Simulation summary

Formula	Symmetry	Functional	Volume [Å³/atom]	experimental value
h-tungsten trioxide	P6/mmm	MACE-MPA-0 (machine-learned potential)	15.7	volume 14.99 Å³/atom (diffraction)
ZrSnSe4	P2/m	PBE+D3(BJ)	25.2	-
ScTaB2	Pmn21	PBEsol	11.8	-
GaIn3O6	Cm	MACE-MPA-0 (machine-learned potential)	13.8	-